Relaxed structures from a DFT study of interstitial N in Nb2O5 (C2/c)

They can include metastable forms and reference structures, such as a clean host or a free molecule. Learned potentials proposed many of the starting structures, and made any amorphous part.

A periodic cell (NNb48O120, charge -3), relaxed in r2SCAN with forces of up to 0.10 eV/Å left:
169
Lattice="-12.7944 0 -0.0595 -3.5454 7.3394 -10.813 -3.5454 -7.3394 -10.813" pbc="T T T"
O -17.395 -0.273 -20.988
O -7.364 0.608 -20.277
O -10.232 -0.354 -19.63
O -12.78 0.298 -19.124
O -15.606 -0.322 -18.695
O -11.759 -2.077 -18.266
O -18.145 0.395 -18.285
Nb -9.963 -1.149 -17.598
Nb -6.37 -1.117 -17.612
O -8.173 -0.426 -17.601
Nb -16.368 1.311 -17.623
Nb -12.811 1.263 -17.576
O -14.575 2.019 -17.547
O -17.389 -2.074 -16.979
O -10.983 0.374 -16.925
O -17.397 2.818 -16.919
O -7.1 -2.693 -16.426
O -13.496 -0.258 -16.446
O -7.148 2.196 -16.3
O -9.938 -2.149 -16.068
O -16.367 0.288 -16.081
O -9.983 2.715 -16.038
O -12.445 -2.805 -15.625
O -6.098 -0.358 -15.533
O -12.49 2.104 -15.526
O -15.296 -1.993 -14.965
O -8.862 -4.417 -14.901
Nb -10.644 -3.701 -14.903
Nb -7.075 -3.674 -14.9
Nb -13.498 -1.309 -14.925
Nb -17.065 -1.232 -14.939
O -8.923 0.44 -14.858
O -15.3 2.903 -14.862
Nb -17.088 3.606 -14.883
Nb -7.143 1.134 -14.809
Nb -10.726 1.168 -14.84
Nb -13.52 3.654 -14.838
O -5.285 -2.791 -14.223
O -11.725 -0.36 -14.24
O -5.318 2.076 -14.18
O -11.697 4.53 -14.2
O -14.155 -4.606 -13.721
O -7.818 -2.165 -13.707
O -14.236 0.225 -13.707
O -7.846 2.724 -13.678
O -14.193 5.177 -13.656
O -17.06 -5.142 -13.405
O -10.661 -2.736 -13.357
O -17.077 -0.283 -13.379
O -17.09 4.597 -13.352
O -10.682 2.166 -13.32
O -13.145 -2.187 -13.088
O -6.768 -4.507 -12.82
O -6.832 0.356 -12.802
O -13.207 2.774 -12.819
O -6.815 5.267 -12.804
Nb -11.328 -6.093 -12.2
O -9.56 -5.311 -12.171
Nb -4.987 -3.585 -12.165
O -15.96 -2.876 -12.23
O -9.694 -0.531 -12.195
Nb -14.234 1.2 -12.166
O -16.013 1.966 -12.206
Nb -11.421 3.715 -12.155
Nb -7.836 3.713 -12.15
O -9.62 4.426 -12.152
Nb -5.012 6.153 -12.153
Nb -7.781 -6.026 -12.124
Nb -11.553 -1.368 -12.071
Nb -7.937 -1.199 -12.148
Nb -5.013 1.244 -12.14
Nb -14.213 6.246 -12.14
Nb -14.209 -3.61 -12.004
O -12.331 -4.532 -11.58
O -5.963 -2.057 -11.514
O -12.393 0.343 -11.512
O -6.02 2.81 -11.498
O -12.416 5.255 -11.521
O -14.981 -5.47 -11.421
O -8.433 -2.769 -11.015
O -14.985 -0.278 -10.974
O -8.541 2.147 -11.013
O -14.93 4.651 -11.02
O -8.51 7.076 -11.007
O -13.191 -2.076 -10.786
O -11.326 -7.043 -10.653
O -4.969 -4.569 -10.627
O -10.897 -2.259 -10.589
O -4.995 0.283 -10.603
O -11.381 2.726 -10.622
O -4.988 5.184 -10.607
O -13.903 2.087 -10.152
O -7.504 -5.248 -10.108
O -7.516 -0.383 -10.132
O -7.516 4.529 -10.119
N -14.367 -3.671 -9.891
Nb -14.824 -5.737 -9.585
Nb -12.204 -3.574 -9.629
Nb -14.802 -1.466 -9.553
Nb -5.611 -6.161 -9.456
O -10.355 -4.475 -9.453
Nb -8.623 -3.755 -9.454
O -3.884 -1.997 -9.461
Nb -5.681 -1.321 -9.463
O -10.32 0.449 -9.463
Nb -12.109 1.172 -9.485
Nb -8.527 1.153 -9.48
O -3.917 2.908 -9.463
Nb -14.926 3.637 -9.51
Nb -5.709 3.627 -9.456
O -10.332 5.41 -9.505
Nb -12.168 6.15 -9.47
Nb -8.551 6.084 -9.472
O -12.965 -5.361 -8.793
O -6.715 -2.811 -8.795
O -13.136 -0.356 -8.813
O -6.722 2.074 -8.824
O -13.126 4.543 -8.836
O -9.232 -2.183 -8.258
O -2.806 0.174 -8.295
O -9.231 2.726 -8.348
O -2.852 5.185 -8.3
O -2.999 -4.657 -8.107
O -12.157 -2.697 -8.02
O -12.092 2.169 -7.954
O -5.7 -5.162 -7.914
O -5.707 -0.288 -7.946
O -5.693 4.609 -7.924
O -14.633 -2.11 -7.454
O -14.612 2.792 -7.486
O -8.236 -4.522 -7.432
O -8.224 0.365 -7.434
Nb -6.448 -3.654 -6.764
Nb -12.825 -1.208 -6.781
O -11.045 -0.472 -6.791
Nb -2.823 1.209 -6.815
Nb -6.395 1.251 -6.781
O -4.609 1.964 -6.804
Nb -12.816 3.723 -6.809
Nb -9.232 3.694 -6.8
O -11.018 4.424 -6.807
O -4.675 -2.856 -6.709
Nb -9.244 -1.16 -6.736
Nb -2.918 -3.597 -6.633
O -7.455 -2.094 -6.093
O -13.835 0.349 -6.143
O -7.41 2.809 -6.145
O -9.984 -2.705 -5.565
O -3.566 -0.271 -5.58
O -9.936 2.175 -5.642
O -12.804 2.729 -5.28
O -12.813 -2.186 -5.244
O -6.388 0.28 -5.239
O -2.551 -2.782 -4.654
O -8.923 -0.335 -4.724
O -2.529 2.1 -4.729
O -5.369 -1.959 -4.054
Nb -7.189 -1.24 -4.078
O -11.742 0.466 -4.107
Nb -13.532 1.189 -4.103
Nb -3.601 -1.222 -4.023
Nb -9.997 1.316 -4.012
O -1.756 -0.352 -3.374
O -8.082 2.083 -3.444
O -4.255 0.307 -2.855
O -7.067 -0.28 -2.527
O -9.58 0.358 -2.061
O -12.479 -0.487 -1.439
O -2.434 0.387 -0.669

A periodic cell (NNb20O50, charge -3), relaxed in r2SCAN with forces of up to 0.13 eV/Å left:
71
Lattice="6.3972 -7.3394 0.0298 -7.8231 -2.4465 5.3619 -4.9713 -7.3394 -5.4214" pbc="T T T"
Nb -0.73 -13.503 -4.172
O -5.337 -6.842 -4.198
Nb -3.553 -11.016 -4.149
Nb -3.55 -6.113 -4.103
O -1.71 -10.145 -3.454
O -1.745 -14.971 -3.332
O -4.14 -9.539 -2.957
O 2.133 -11.976 -2.852
O -0.702 -12.5 -2.605
O -7.145 -9.987 -2.486
O -0.718 -7.597 -2.532
O -3.221 -11.869 -2.067
O -3.242 -7 -2.065
O 3.129 -9.448 -1.99
O -5.854 -7.88 -1.816
Nb 2.041 -5.945 -1.456
Nb -4.286 -13.349 -1.395
O -6.059 -12.604 -1.376
Nb -1.405 -10.999 -1.405
O 0.346 -10.215 -1.353
Nb -4.192 -8.581 -1.382
Nb 2.101 -11.041 -1.265
Nb -1.512 -6.073 -1.343
Nb -7.671 -8.275 -1.231
O 0.221 -5.521 -0.926
O -8.882 -11.854 -0.766
O -2.654 -14.295 -0.681
O -2.403 -9.455 -0.711
O 3.917 -6.949 -0.737
O -2.441 -4.5 -0.689
O 1.415 -2.711 -0.265
O -5.074 -14.909 -0.226
O -4.983 -10.088 -0.214
O 1.486 -7.594 -0.176
O -4.983 -5.136 -0.18
O -7.834 -14.349 0.104
O -7.821 -9.562 0.107
O -1.466 -11.93 0.163
O -1.589 -7.091 0.194
N -6.826 -7.019 0.213
O -1.447 -2.127 0.191
O -10.368 -10.117 0.607
O 2.457 -5.225 0.619
O -3.961 -12.603 0.681
O -4.031 -7.748 0.667
O -3.948 -2.768 0.692
O -6.772 -11.785 1.306
Nb -4.967 -11.104 1.336
Nb -8.542 -11.013 1.275
O -0.338 -9.291 1.344
Nb -8.382 -6.268 1.265
Nb -5.231 -6.335 1.325
Nb -2.14 -8.6 1.358
Nb 1.451 -8.534 1.37
O -0.372 -4.347 1.404
Nb -2.188 -3.65 1.431
O -3.219 -10.115 1.976
O -9.548 -7.711 1.959
O -3.138 -5.227 1.989
O -5.656 -4.568 2.404
O -5.753 -9.554 2.505
O 0.664 -6.996 2.486
O -6.756 -6.948 2.506
O -8.536 -5.099 2.785
O -2.061 -7.6 2.872
O -4.52 -6.992 3.29
O -4.669 -2.005 3.386
Nb -5.665 -3.555 3.929
Nb -2.871 -11.035 3.983
O -1.078 -10.242 3.986
Nb -2.863 -6.021 3.981

A periodic cell (NNb20O50, charge -1), relaxed in r2SCAN with forces of up to 0.17 eV/Å left:
71
Lattice="6.3972 -7.3394 0.0298 -7.8231 -2.4465 5.3619 -4.9713 -7.3394 -5.4214" pbc="T T T"
Nb -0.715 -13.494 -4.043
Nb -3.553 -11.054 -4.027
O -5.342 -6.906 -4.004
Nb -3.571 -6.122 -4.043
O -1.745 -15.042 -3.391
O -1.754 -10.11 -3.4
O -4.29 -9.488 -2.92
O 2.063 -11.962 -2.824
O -0.705 -12.445 -2.548
O -7.128 -10.087 -2.541
O -0.712 -7.582 -2.518
O -3.266 -11.787 -2.015
O 3.122 -9.428 -1.986
O -3.241 -6.978 -1.986
O -6.026 -12.709 -1.36
Nb -7.832 -8.586 -1.392
Nb -4.266 -8.505 -1.378
O -6.033 -7.825 -1.372
Nb -4.209 -13.449 -1.32
Nb -1.472 -10.965 -1.307
Nb 2.091 -10.946 -1.317
O 0.322 -10.211 -1.332
Nb 2.158 -6.076 -1.32
Nb -1.432 -6.043 -1.344
O 0.361 -5.351 -1.306
O -1.914 -13.857 -0.937
O -8.85 -11.873 -0.726
O -2.457 -9.392 -0.694
O 3.938 -7.007 -0.664
O -2.49 -4.528 -0.651
N -9.286 -7.416 -0.408
O -5.235 -14.933 -0.156
O -4.975 -10.066 -0.201
O 1.403 -7.63 -0.176
O -5.013 -5.169 -0.176
O 1.425 -2.72 -0.145
O -7.865 -14.413 0.147
O -7.718 -9.571 0.142
O -1.462 -7.059 0.195
O -1.444 -2.181 0.193
O -1.41 -11.768 0.324
O -10.326 -10.091 0.631
O -3.934 -12.553 0.66
O -3.981 -7.704 0.696
O 2.424 -5.264 0.727
O -3.965 -2.812 0.684
Nb -8.552 -6.175 1.247
O -6.763 -11.8 1.345
Nb -8.549 -11.039 1.325
Nb -4.994 -11.037 1.334
Nb -2.156 -8.598 1.346
O -6.786 -6.916 1.337
Nb -4.995 -6.168 1.347
O -0.373 -4.454 1.347
Nb -2.151 -3.738 1.332
O -0.365 -9.306 1.388
Nb 1.426 -8.605 1.361
O -3.186 -10.14 2.012
O -3.192 -5.261 2.012
O -9.653 -7.653 2.114
O -5.706 -9.504 2.5
O 0.74 -7.059 2.547
O -5.734 -4.656 2.524
O -2.153 -7.601 2.873
O -8.601 -5.216 2.853
O -4.662 -2.152 3.326
O -4.667 -6.988 3.382
Nb -2.855 -11.023 4.016
Nb -2.831 -6.06 4.048
Nb -5.699 -3.64 4.042
O -1.086 -10.252 4.06

A periodic cell (NNb20O50, charge +3), relaxed in r2SCAN with forces of up to 0.49 eV/Å left:
71
Lattice="6.3972 -7.3394 0.0298 -7.8231 -2.4465 5.3619 -4.9713 -7.3394 -5.4214" pbc="T T T"
O 1.258 -13.881 -4.481
Nb -3.622 -10.924 -4.058
Nb -0.919 -13.379 -4.049
Nb -3.16 -6.281 -3.551
O -1.711 -15.019 -3.392
O -1.741 -10.111 -3.38
O 2.16 -12.001 -2.894
O -4.263 -9.411 -2.911
O -0.687 -12.51 -2.481
O -7.111 -10.056 -2.497
O -0.841 -7.53 -2.533
O -3.238 -11.812 -2.052
O 3.166 -9.463 -1.995
O -3.282 -6.99 -1.826
Nb -4.187 -13.315 -1.418
Nb -1.379 -10.853 -1.406
Nb -7.85 -8.516 -1.38
O -6.056 -7.765 -1.392
Nb 2.209 -6.114 -1.385
O -6.031 -12.774 -1.304
Nb 2.155 -11.04 -1.319
O 0.398 -10.211 -1.338
Nb -4.372 -8.659 -1.216
Nb -1.255 -6.043 -1.165
O 0.453 -5.286 -1.248
O -2.558 -14.348 -0.662
O -8.852 -11.785 -0.72
O -2.437 -9.402 -0.691
O 3.959 -6.957 -0.676
O -2.411 -4.545 -0.684
N -6.283 -15.648 -0.242
O -5.011 -10.18 -0.22
O 1.434 -7.608 -0.186
O -4.958 -5.2 -0.221
O 1.429 -2.698 -0.21
O -5.143 -15.16 -0.146
O -1.443 -11.91 0.141
O -7.982 -14.239 0.2
O -7.83 -9.477 0.176
O -1.408 -2.134 0.222
O -1.354 -7.07 0.308
O -10.402 -10.114 0.628
O -4.004 -12.686 0.678
O -3.957 -7.748 0.691
O -3.936 -2.805 0.661
O 2.403 -5.239 0.78
Nb -8.444 -6.027 1.246
Nb -8.517 -11.025 1.298
Nb 1.408 -8.604 1.342
O -6.746 -6.909 1.294
Nb -4.961 -6.18 1.335
O -6.778 -11.789 1.384
Nb -4.968 -11.147 1.397
O -0.351 -9.354 1.359
Nb -2.147 -8.637 1.392
O -0.377 -4.411 1.372
Nb -2.174 -3.673 1.371
O -3.209 -10.183 1.986
O -9.465 -7.664 2.016
O -3.179 -5.233 2.003
O -5.696 -4.619 2.444
O -5.726 -9.524 2.45
O 0.726 -7.067 2.545
O -8.528 -5.174 2.846
O -2.187 -7.592 2.87
O -4.666 -6.967 3.358
O -4.661 -2.063 3.363
Nb -2.872 -11.002 4.047
O -1.085 -10.282 3.962
Nb -2.887 -6.01 4.022
Nb -5.679 -3.626 3.966

A periodic cell (NNb20O50, charge +5), relaxed in r2SCAN with forces of up to 1.10 eV/Å left:
71
Lattice="6.3972 -7.3394 0.0298 -7.8231 -2.4465 5.3619 -4.9713 -7.3394 -5.4214" pbc="T T T"
Nb -3.44 -10.982 -4.129
O -5.312 -6.888 -4.067
Nb -0.812 -13.663 -3.985
Nb -3.448 -6.587 -3.765
O 1.814 -11.828 -3.388
O -1.706 -10.166 -3.387
O -1.764 -15.107 -3.306
O -4.216 -9.444 -2.98
O -0.738 -12.557 -2.53
O -7.084 -10.08 -2.516
O -0.794 -7.589 -2.534
O -3.22 -11.841 -2.064
O 3.169 -9.479 -2
O -3.318 -6.995 -1.921
O -6.054 -12.694 -1.4
O 0.42 -10.276 -1.374
Nb -4.188 -13.255 -1.346
Nb -1.368 -10.993 -1.334
Nb -4.33 -8.721 -1.297
Nb -7.843 -8.565 -1.328
O -6.061 -7.846 -1.344
Nb -1.355 -6.052 -1.312
Nb 2.208 -6.046 -1.325
O 0.398 -5.341 -1.311
Nb 2.201 -10.799 -0.964
O -2.637 -14.421 -0.666
O -8.817 -11.937 -0.744
O -2.454 -9.469 -0.698
O 4.045 -6.91 -0.661
O -2.438 -4.509 -0.703
O -4.975 -5.241 -0.366
O 1.43 -2.778 -0.291
O -5.014 -10.193 -0.235
O 1.497 -7.558 -0.093
O -5.411 -14.859 -0.014
O -1.484 -12.034 0.157
O -7.841 -9.569 0.189
O -1.407 -7.052 0.214
O -1.412 -2.102 0.183
O -7.438 -14.081 0.369
O -10.351 -10.254 0.571
O -4.01 -12.643 0.673
O -3.969 -7.749 0.669
O 2.641 -5.187 0.667
O -3.979 -2.774 0.723
N -6.298 -14.335 0.782
O -6.842 -6.96 1.229
Nb -5.096 -6.227 1.182
Nb -8.458 -11.094 1.336
O -0.396 -9.387 1.289
Nb -2.16 -8.58 1.318
Nb -8.625 -6.194 1.328
Nb -1.934 -3.593 1.307
O -6.706 -11.789 1.411
Nb -4.949 -11.035 1.429
O -0.25 -4.441 1.386
Nb 1.268 -8.487 1.467
O -3.098 -5.216 1.869
O -3.155 -10.168 2.019
O -9.744 -7.727 1.999
O -5.639 -4.668 2.351
O -5.674 -9.506 2.514
O 0.624 -7.066 2.606
O -8.545 -5.195 2.843
O -2.135 -7.662 2.919
O -4.628 -6.962 3.301
O -4.661 -2.132 3.348
Nb -2.857 -5.904 3.613
Nb -5.63 -3.72 3.911
Nb -2.763 -10.901 3.982
O -1.002 -10.256 4.02

A periodic cell (NNb20O50, charge +5), relaxed in r2SCAN with forces of up to 0.34 eV/Å left:
71
Lattice="6.3972 -7.3394 0.0298 -7.8231 -2.4465 5.3619 -4.9713 -7.3394 -5.4214" pbc="T T T"
Nb -0.702 -13.577 -4.124
Nb -3.53 -10.981 -4.063
O -5.312 -6.871 -4.117
Nb -3.525 -6.112 -4.11
O -1.881 -14.984 -3.373
O -1.73 -10.162 -3.382
O 2.149 -11.921 -2.952
O -4.299 -9.508 -2.924
O -0.661 -12.545 -2.559
O -7.128 -10.15 -2.544
O -0.685 -7.609 -2.461
O -3.254 -11.915 -2.076
O -3.242 -6.959 -2.057
O 3.173 -9.375 -1.999
O -5.972 -13.071 -1.716
Nb -1.278 -11.108 -1.455
O -6.092 -7.762 -1.466
Nb 2.179 -10.967 -1.416
Nb -7.795 -8.689 -1.439
Nb -4.345 -8.472 -1.421
O 0.388 -10.218 -1.331
Nb -1.477 -6.112 -1.35
O 0.294 -5.27 -1.346
Nb 1.982 -6.094 -1.177
Nb -3.824 -13.261 -0.867
O -2.408 -9.483 -0.811
O -8.883 -11.779 -0.683
O -2.469 -4.515 -0.69
O -2.319 -14.32 -0.628
O 3.912 -6.961 -0.636
O -4.897 -14.892 -0.272
O -4.991 -5.179 -0.287
O -4.931 -10.016 -0.197
O 1.418 -2.684 -0.201
O 1.358 -7.595 -0.097
O -7.805 -14.38 0.124
O -1.511 -12.017 0.151
O -7.803 -9.495 0.175
O -1.405 -7.055 0.213
O -1.448 -2.139 0.233
O -10.332 -10.114 0.64
O -3.877 -7.689 0.634
O -3.968 -2.858 0.641
O 2.461 -5.208 0.679
O -3.966 -12.515 0.819
Nb -2.161 -8.836 0.943
O -6.765 -11.747 1.249
Nb -4.87 -6.097 1.263
O -0.328 -4.487 1.341
Nb -2.05 -3.756 1.26
Nb -8.567 -11.015 1.361
Nb -5.094 -10.849 1.438
O -0.381 -9.334 1.376
Nb 1.483 -8.77 1.357
O -6.62 -6.911 1.413
Nb -8.341 -6.19 1.494
O -9.524 -7.66 1.97
O -3.106 -5.303 2.012
O -3.144 -10.046 2.055
O -5.754 -9.428 2.533
O 0.329 -6.961 2.534
O -5.623 -4.578 2.496
O -1.82 -7.51 2.803
O -8.446 -5.11 2.945
N -0.821 -6.779 2.956
O -4.651 -7.019 3.392
O -4.727 -1.983 3.355
Nb -5.792 -3.579 4.02
Nb -2.874 -10.943 4.062
O -1.114 -10.13 4.055
Nb -3.211 -6.032 4.09

A periodic cell (NNb20O50, charge +1), relaxed in r2SCAN with forces of up to 0.45 eV/Å left:
71
Lattice="6.3972 -7.3394 0.0298 -7.8231 -2.4465 5.3619 -4.9713 -7.3394 -5.4214" pbc="T T T"
Nb -0.657 -13.505 -4.102
Nb -3.537 -11.062 -4.114
O -5.276 -6.98 -3.921
Nb -3.515 -6.29 -3.864
O -1.704 -14.996 -3.41
O -1.742 -10.155 -3.394
O -4.263 -9.547 -2.92
O 2.133 -11.97 -2.823
O -7.079 -10.045 -2.563
O -0.729 -7.583 -2.588
O -0.721 -12.554 -2.516
O -3.26 -11.912 -2.071
O 3.188 -9.429 -2
O -3.243 -7.005 -2.007
Nb -4.236 -13.364 -1.376
O -6.053 -12.651 -1.411
Nb -1.367 -10.997 -1.409
Nb -4.294 -8.603 -1.361
Nb -7.826 -8.536 -1.395
Nb -1.356 -6.058 -1.371
Nb 2.179 -10.961 -1.321
O 0.37 -10.244 -1.322
O -6.049 -7.804 -1.349
Nb 2.17 -6.103 -1.345
O 0.401 -5.311 -1.349
O -2.449 -9.47 -0.754
O -2.62 -14.427 -0.652
O -8.852 -11.861 -0.729
O 3.948 -7 -0.671
O -2.44 -4.55 -0.696
N -6.964 -14.961 -0.296
O -4.969 -10.115 -0.224
O 1.428 -7.592 -0.166
O -4.97 -5.182 -0.198
O 1.42 -2.716 -0.202
O -5.598 -14.946 -0.084
O -1.475 -12.013 0.127
O -7.795 -9.534 0.119
O -1.367 -7.116 0.094
O -1.391 -2.177 0.164
O -7.702 -14.005 0.497
O -10.34 -10.1 0.598
O -3.936 -7.73 0.626
O -3.998 -12.662 0.663
O 2.532 -5.224 0.67
O -3.918 -2.799 0.675
Nb -2.106 -8.66 1.241
Nb -8.511 -11.088 1.273
Nb -4.934 -11.069 1.349
O -0.313 -9.377 1.308
O -6.755 -6.915 1.292
Nb -8.524 -6.17 1.295
Nb -4.956 -6.201 1.297
O -0.344 -4.465 1.316
Nb -2.114 -3.697 1.326
O -6.726 -11.74 1.387
Nb 1.439 -8.601 1.362
O -3.152 -10.168 1.987
O -9.588 -7.7 1.961
O -3.158 -5.244 2.002
O -5.672 -9.504 2.473
O -5.693 -4.671 2.475
O 0.684 -7.127 2.587
O -2.079 -7.548 2.655
O -8.522 -5.179 2.824
O -4.628 -2.109 3.329
O -4.586 -7.014 3.378
Nb -2.816 -6.082 3.923
Nb -2.806 -10.975 4.017
O -1.045 -10.24 4.029
Nb -5.643 -3.659 3.98

A periodic cell (NNb20O50, charge +5), relaxed in HSE06 with forces of up to 0.92 eV/Å left:
71
Lattice="6.3972 -7.3394 0.0298 -7.8231 -2.4465 5.3619 -4.9713 -7.3394 -5.4214" pbc="T T T"
Nb -0.728 -13.678 -4.326
Nb -3.42 -11.139 -4.078
O -5.267 -6.755 -3.876
O -1.705 -14.985 -3.465
O -1.701 -10.178 -3.355
O 2.101 -11.999 -2.684
O -7.147 -10.009 -2.631
O -0.802 -7.599 -2.575
O -0.482 -12.7 -2.468
O -4.214 -9.599 -2.328
O -3.126 -11.973 -2.11
O 3.142 -9.419 -2.091
O -3.319 -6.884 -2.06
Nb -5.109 -6.419 -1.8
Nb -1.246 -11.251 -1.559
Nb -4.232 -13.443 -1.435
O -5.999 -12.743 -1.387
O 0.395 -10.307 -1.363
Nb -7.939 -8.614 -1.404
O -6.184 -7.806 -1.357
Nb 2.063 -6.145 -1.356
Nb -1.471 -6.085 -1.349
O 0.324 -5.437 -1.338
Nb 2.211 -10.844 -1.21
N -3.933 -9.745 -1.175
O -2.728 -9.648 -0.758
O -2.483 -14.349 -0.692
O -8.829 -11.887 -0.703
O 4.034 -7.011 -0.683
O -2.463 -4.546 -0.674
O -4.97 -14.933 -0.255
O -4.833 -9.993 -0.343
O -5.012 -5.293 -0.271
O 1.488 -7.646 -0.186
O 1.496 -2.688 -0.043
O -7.811 -14.389 0.147
O -1.43 -11.967 0.083
O -7.869 -9.525 0.106
O -1.527 -7.117 0.086
O -1.468 -2.198 0.07
O -3.972 -12.497 0.616
O -10.303 -10.099 0.635
O 2.497 -5.279 0.665
O -3.994 -2.829 0.651
O -3.955 -7.625 0.844
Nb -11.156 -8.515 1.202
Nb -8.454 -6.125 1.203
O -6.693 -11.604 1.261
Nb -8.543 -11.041 1.328
O -0.419 -9.219 1.257
Nb 1.323 -8.619 1.339
O -6.72 -6.78 1.337
Nb -2.099 -3.705 1.344
Nb -2.24 -8.52 1.402
O -0.288 -4.267 1.419
Nb -4.907 -11.134 1.468
Nb -4.889 -6.23 1.578
O -9.573 -7.628 1.915
O -3.171 -10.108 2.015
O -3.153 -5.209 2.015
O -5.668 -9.471 2.475
O 0.735 -7.081 2.496
O -5.676 -4.589 2.542
O -8.552 -5.152 2.738
O -2.138 -7.611 2.901
O -4.693 -2.092 3.311
O -4.681 -6.987 3.402
Nb -2.69 -11.045 3.959
Nb -5.611 -3.673 4.048
Nb -2.798 -6.056 4.096
O -7.406 -2.964 4.093

A periodic cell (NNb20O50, charge +4, net moment 1 μB), relaxed in HSE06 with forces of up to 0.24 eV/Å left:
71
Lattice="6.3972 -7.3394 0.0298 -7.8231 -2.4465 5.3619 -4.9713 -7.3394 -5.4214" pbc="T T T"
Nb -3.42 -10.987 -4.094
O -5.308 -6.886 -4.07
Nb -0.763 -13.567 -3.988
Nb -3.502 -6.488 -3.818
O -1.71 -10.119 -3.393
O -1.749 -15.023 -3.345
O 1.849 -11.89 -3.266
O -4.199 -9.503 -2.866
O -7.133 -10.028 -2.656
O -0.807 -7.56 -2.613
O -0.768 -12.549 -2.533
O -3.235 -11.892 -2.042
O 3.15 -9.48 -2.007
O -3.336 -6.976 -2.006
Nb -4.187 -13.331 -1.353
O -6.051 -12.749 -1.404
O 0.396 -10.352 -1.355
Nb -7.864 -8.561 -1.39
O -6.076 -7.929 -1.363
Nb -1.362 -6.035 -1.359
Nb -1.419 -10.992 -1.329
Nb -4.312 -8.658 -1.3
Nb 2.23 -6.041 -1.32
O 0.398 -5.416 -1.314
Nb 2.174 -10.824 -1.08
O -2.61 -14.415 -0.671
O -8.811 -11.927 -0.75
O -2.465 -9.479 -0.696
O 4.028 -6.942 -0.658
O -2.453 -4.533 -0.714
O -4.984 -10.102 -0.16
O -4.945 -5.212 -0.237
O 1.488 -2.726 -0.177
O 1.494 -7.532 -0.061
O -5.299 -14.774 0.076
O -1.488 -12.005 0.115
O -7.884 -9.565 0.077
O -1.474 -7.061 0.1
O -1.443 -2.137 0.094
O -7.437 -14.23 0.383
O -10.376 -10.162 0.564
O -4.003 -2.757 0.592
O -3.965 -12.559 0.666
O -3.973 -7.697 0.663
O 2.63 -5.167 0.677
N -6.214 -14.138 0.824
Nb -5.067 -6.198 1.248
Nb -1.973 -3.604 1.249
Nb -8.487 -11.056 1.308
O -0.383 -9.235 1.294
Nb -2.176 -8.553 1.301
O -6.82 -6.833 1.251
Nb -8.637 -6.176 1.323
O -6.724 -11.647 1.399
Nb -4.926 -11.016 1.397
Nb 1.329 -8.49 1.422
O -0.269 -4.328 1.355
O -3.159 -10.124 2.017
O -9.686 -7.688 2.009
O -3.083 -5.194 1.977
O -5.621 -4.67 2.463
O -5.618 -9.502 2.58
O 0.689 -7.068 2.619
O -2.15 -7.619 2.825
O -8.586 -5.168 2.777
O -4.609 -6.979 3.346
O -4.667 -2.144 3.317
Nb -2.843 -5.904 3.699
Nb -5.635 -3.684 3.945
Nb -2.804 -10.896 3.976
O -1.03 -10.341 3.996

A periodic cell (NNb20O50, charge +3), relaxed in HSE06 with forces of up to 0.54 eV/Å left:
71
Lattice="6.3972 -7.3394 0.0298 -7.8231 -2.4465 5.3619 -4.9713 -7.3394 -5.4214" pbc="T T T"
Nb -0.718 -13.497 -4.078
Nb -3.431 -10.991 -4.115
O -5.267 -6.852 -4.062
Nb -3.454 -6.599 -3.746
O -1.733 -14.98 -3.38
O -1.692 -10.125 -3.429
O 2.092 -11.941 -3.063
O -4.174 -9.441 -2.886
O -0.71 -12.485 -2.618
O -7.131 -10.033 -2.619
O -0.836 -7.569 -2.625
O -3.207 -11.848 -2.058
O 3.162 -9.499 -2.026
O -3.311 -6.991 -1.934
Nb -4.163 -13.263 -1.354
Nb -1.377 -10.975 -1.355
O 0.441 -10.341 -1.354
Nb -7.852 -8.543 -1.416
O -6.057 -7.919 -1.361
O -6.002 -12.792 -1.345
Nb -4.319 -8.686 -1.272
Nb 2.242 -6.06 -1.329
Nb -1.337 -6.043 -1.349
O 0.416 -5.422 -1.334
Nb 2.212 -10.813 -1.008
O -8.811 -11.893 -0.755
O -2.584 -14.388 -0.672
O -2.425 -9.491 -0.7
O 3.98 -7.031 -0.676
O -2.427 -4.545 -0.709
O -4.964 -10.143 -0.185
O -4.9 -5.204 -0.234
O 1.491 -2.746 -0.208
O 1.464 -7.569 -0.096
O -7.858 -14.441 0.036
O -1.421 -12.017 0.067
O -7.88 -9.522 0.07
O -1.434 -7.076 0.101
O -1.446 -2.211 0.104
O -5.21 -14.715 0.329
O -10.356 -10.199 0.547
O -3.95 -7.721 0.648
O -3.87 -12.524 0.658
O 2.488 -5.224 0.689
O -3.976 -2.747 0.654
N -5.718 -13.9 1.143
Nb -8.475 -11.058 1.278
O -0.346 -9.235 1.335
Nb -2.131 -8.58 1.305
O -6.747 -6.806 1.271
Nb -8.554 -6.208 1.303
Nb -4.946 -6.178 1.274
O -6.716 -11.584 1.405
Nb -4.885 -11.009 1.417
Nb 1.371 -8.434 1.444
O -0.271 -4.339 1.403
Nb -2.03 -3.735 1.359
O -3.145 -10.132 2.005
O -9.629 -7.723 1.996
O -3.115 -5.223 1.961
O -5.626 -4.641 2.442
O -5.604 -9.504 2.551
O 0.709 -7.037 2.631
O -2.139 -7.592 2.783
O -8.557 -5.192 2.762
O -4.638 -6.993 3.321
O -4.66 -2.114 3.33
Nb -5.615 -3.682 3.929
Nb -2.79 -10.987 4.022
O -1.024 -10.361 4.024
Nb -2.842 -6.081 3.979
